Calculated properties

[r²SCAN] Rh3CuTi4 (P4/mmm): volume = 15 Å³/atom
[GGA-PBEsol] KNdTe2 (R-3m): volume = 36 Å³/atom [experimental value: volume = 36.97 Å³/atom (diffraction)]
[HSE] Hg3ZnSe2STe (Cm): volume = 28 Å³/atom
[GGA-PBEsol] KNaCd2As2 (P4mm): volume = 25 Å³/atom
[r²SCAN] MgZnPbSnS4 (P2/m), ε_[010] = -1.2%, uniaxial: volume = 21 Å³/atom
[r2SCAN-L] Al4N2PAs (P3m1): volume = 15 Å³/atom
[PET-OMAD-S (machine-learned potential)] ZrGaCd2 (I4/mmm): volume = 20 Å³/atom
[PET-MAD-S 1.6 (machine-learned potential)] Mg2Zn4Se4STe (P1): volume = 24 Å³/atom
[r2SCAN+D3(BJ)] Cu3PO4 (P-3m1): volume = 11 Å³/atom
[HSE] Hf2TiSiC4 (P3m1): volume = 14 Å³/atom
[BEEF-vdW] Ti5Pd (Cmmm): volume = 17 Å³/atom
[r²SCAN] Nb6PtAg (Pm-3): volume = 18 Å³/atom